Calculated properties

## MoGaAl in Fdd2
hybrid DFT (HSE06) results
volume: 15.0 Å³/atom

## alpha-copper divanadate
DFT (r2SCAN) results
volume: 12.8 Å³/atom
expt.: volume 12.67 Å³/atom (diffraction)

## Si3O3N2 in Cmc21
DFT (r2SCAN) results
volume: 12.0 Å³/atom

## W₁₆Zr₇BiO₆₄ in R3, no. 146
DFT (r2SCAN) results
volume: 17.8 Å³/atom